## CdCl2 (P-3m1)
r2SCAN+rVV10 results
V/N: 25 Å^3/atom
measured: CdCl2 (R-3m): volume = 24.94 Å³/atom (diffraction)

## A15 V$_3$Al, (110) facet, outermost layer 2 V, subsurface V
r²SCAN results
workfunction: 3.8 eV

## Hg1 Mg3 S4 (P-43m), (110) facet, outermost layer Mg$_2$S$_2$, subsurface MgHgS$_2$, from the bulk band edges
HSE06 results
VBM depth below vacuum: 6.8 eV

## orthorhombic LaGaO$_3$, vacant oxygen site, 8d: 0.23, 0.54, 0.73
r2SCAN with HSE06 band edges results
remark: further charges may be stable
(2+/+) defect level above the top of the valence band: 3.27 eV
(2+/+) defect level below the bottom of the conduction band: 2.15 eV
(+/0) defect level above the top of the valence band: 3.41 eV
(+/0) defect level below the bottom of the conduction band: 2.01 eV
(0/2−) defect level above the top of the valence band: 5.17 eV
(0/2−) defect level below the bottom of the conduction band: 0.25 eV

## In$_{0.75}$Ga$_{6.25}$Te$_{10}$ (R32), chemically disordered alloy
r2SCAN+rVV10 results
heat of formation: -0.4 eV atom⁻¹

## 2H-WS2 (P63/mmc), vacancy of S next to a vacancy of S
HSE06 results
(0/−) defect level above the top of the valence band: 0.99 eV
(0/−) defect level below the bottom of the conduction band: 0.52 eV

## orthorhombic SiP$_2$ (Pnma), (001) facet, outermost layer P, subsurface 2 P, from the bulk band edges
r2SCAN+rVV10 results
EA: 4.3 eV

## Au1 P1 S4 (P-1), (01-1) facet, outermost layer S, subsurface S and S
r2SCAN+rVV10 results
mean in-plane tensile surface stress: 0.0 N/m

## H6 K2 O6 Pb1 (R-3), vacant potassium site
r2SCAN with HSE06 band edges results
remark: further charges may be stable
(0/−) defect level above the top of the valence band: 1.55 eV
(0/−) defect level below the bottom of the conduction band: 2.25 eV

## FePt2 (Cmcm), (001) surface, ending in FePt2 over FePt2
r²SCAN results
mean in-plane tensile surface stress: 2.3 N/m

## Bi1 O4 Sc1 (Cmmm)
r2SCAN with HSE06 band edges results
p-type pinning energy E$_{pin}$(p) − E$_{VBM}$: 1.36 eV
depth of the n-type pinning level below E$_C$: -0.52 eV

## As1 Cu1 Li2 (P6$_3$/mmc), (10-10) facet, outermost layer a half layer of Cu, subsurface Li$_2$As
r²SCAN results
workfunction: 3.2 eV

## Na3 O3 Sb1 (I-43m), substitutional cerium impurity at the sodium site
r2SCAN with HSE06 band edges results
emission FWHM at 300 K for hole capture in charge state +1: 0.41 eV

## Ca3 Sr1 Te4 (Cmmm), substitutional iodine impurity at the tellurium site, 4i site at (0, 0.25, 0)
r2SCAN+rVV10 with HSE06 band edges results
(+/0) defect level above the top of the valence band: 2.27 eV
(+/0) defect level below the bottom of the conduction band: 0.04 eV

## Pd1 Y3 (Pnma), (010) facet, outermost layer Y, subsurface YPd
r²SCAN results
mean in-plane tensile surface stress: 0.4 N/m

## Al2 La4 O9 (P2$_1$/c), substitutional chlorine impurity at the oxygen site, 4e site (0.43, 0, 0.11)
r2SCAN with HSE06 band edges results
remark: further charges may be stable
number of unpaired spins in charge state +1: 0.00
number of unpaired spins in charge state 0: 1

## bixbyite Y$_2$O$_3$, complex formed by interstitial oxygen and a substitutional silicon impurity at the yttrium site
HSE06 results
remark: shallow levels aren't counted
most negative stable charge state: -3 e

## α-PbO2-type MgF$_2$, interstitial fluorine, optimal growth conditions for forming the defect
r2SCAN with HSE06 band edges results
defect formation enthalpy with the Fermi energy at midgap: 1.15 eV

## Cu$_2$ZnSiSe$_3$S (Pmn2$_1$), chemically disordered alloy
HSE06 results
band gap from the valence band maximum to the conduction band edge near k = (0, 0, 0.4): 2.28 eV

## Ni2 Sb1 Zr1 (P6$_3$/mmc), (10-10) facet, outermost layer a half layer of Sb, subsurface Ni$_2$Zr
r²SCAN results
workfunction: 4.8 eV

## L10 MnGa (P4/mmm), (100) facet, outermost layer a half layer of Ga, subsurface Mn
r²SCAN results
local magnetic moment of the topmost Mn atoms: 3.87 μB

## alpha-SnS, interstitial hydrogen
r2SCAN+rVV10 with HSE06 band edges results
(+/−) defect level above the top of the valence band: 0.91 eV
(+/−) defect level below the bottom of the conduction band: 0.26 eV

## S1 Sc6 Se2 (P2$_1$/c), (001) facet, outermost layer a half layer of Se, subsurface Sc
r²SCAN results
workfunction: 2.9 eV

## CdI2-type ZrTe$_2$, pair of Te_Zr and Zr_Te antisite defects, charge: 0
r2SCAN+rVV10 results
remark: ends as another defect, in which an exchanged atom lies far from the site that it was given
antisite pair formation energy (nearby sites): 5.92 eV